First-principles data

* Ga₃AlAs₄ (P3m1, #156), +1.5% uniaxial strain along [0001]: PBE calculated band gap 0.31 eV [experiment: Ga0.75Al0.25As (alloy, F-43m): band gap 1.81 eV (film, 300 K, direct, reflectivity)]
* sphalerite-type CdSe, -1% uniaxial strain along [110]: MACE-MPA-0 (machine-learned potential) volume 30.2 Å³/atom [experiment: unstrained CdSe (P63mc): volume 28.05 Å³/atom (diffraction)]
* MnFeGaAs (P2₁, #4), +2.25% biaxial strain in the (010) plane: PBEsol volume 12.9 Å³/atom
* Mg₃ZnO₄ (Cmmm, #65): PBEsol formation energy -2.43 eV/atom
* Ti3IrSi4 (Pm), -0.8% biaxial strain in the (001) plane: PET-OMat-S (machine-learned potential) energy relative to the unstrained cell 1.347 meV/atom, mean in-plane stress, positive in tension -1.827 GPa
* PbO, isolated sheet: PBEsol calculated band gap 2.47 eV
* NiAs-type MnSe (P6₃/mmc, #194), +1% uniaxial strain along [1-100]: PBEsol magnetic moment 0.00 μB/atom
* WZ InP: WC electron effective mass 0.04 m_e [experiment: InP (P63mc): electron mass 0.078 m_e (nanostructure, along c, magneto-photoluminescence up to 29 T)]